DFT results

In experiments on NiHf (Cmcm), the formation enthalpy is -96.7 kJ/mol, or -0.501 eV per atom (by direct synthesis calorimetry). We ran LDA on NiHf [P31m, trigonal] (remark: doubtful: it includes the strain energy of another functional's geometry) and found that its formation enthalpy is -0.42 eV/atom.

We ran LDA on BaCd$_{3}$O$_{4}$ [Cmmm, orthorhombic] (remark: doubtful: it includes the strain energy of another functional's geometry) and found that its formation enthalpy is -1.56 eV/atom.